Computed values

orthorhombic YCu₂ intermetallic in Imma / vdW-DF3-opt2 / volume 17.6 Å³ per atom; vs observed: volume = 18.07 Å³/atom (diffraction)
ZB gallium arsenide / DFT-PBEsol / volume 22.6 Å³ per atom; vs observed: volume = 22.59 Å³/atom (diffraction)
alpha-titanium(III) oxide / r2SCAN+D4 / volume 10.2 Å³ per atom; vs observed: volume = 10.44 Å³/atom (diffraction)
tetragonal PdPb₂ intermetallic in I4/mcm / rev-vdW-DF2 / volume 23.8 Å³ per atom; vs observed: volume = 22.95 Å³/atom (diffraction)
catangasite (CTGS) / rev-vdW-DF2 / volume 12.4 Å³ per atom; vs observed: volume = 12.35 Å³/atom (diffraction)
cubic Laves phase LuAl2 in Fd-3m / r2SCAN+D4 / volume 18.9 Å³ per atom
cotunnite-type SrH2 in Pnma / r2SCAN0 / volume 14.8 Å³ per atom; vs observed: volume = 14.93 Å³/atom (293 K, diffraction)
cubic gadolinium hexaboride in Pm3̄m / RPBE / volume 10.2 Å³ per atom; vs observed: volume = 9.93 Å³/atom (diffraction)
MnP-type chromium arsenide / HSE06+D3 / volume 16.2 Å³ per atom; vs observed: volume = 15.57 Å³/atom (diffraction)
orthorhombic barium tin sulfide Ba₈Sn₄S₁₅ in Pca2₁ / DFT-r2SCAN / volume 29.5 Å³ per atom
orthorhombic barium magnesium fluoride in Cmc2₁ / HSE06+D3 / volume 14.3 Å³ per atom; vs observed: volume = 14.44 Å³/atom (100 K, diffraction)
L21 Co₂FeGa / PBE0 / volume 11.8 Å³ per atom; vs observed: volume = 11.80 Å³/atom (diffraction)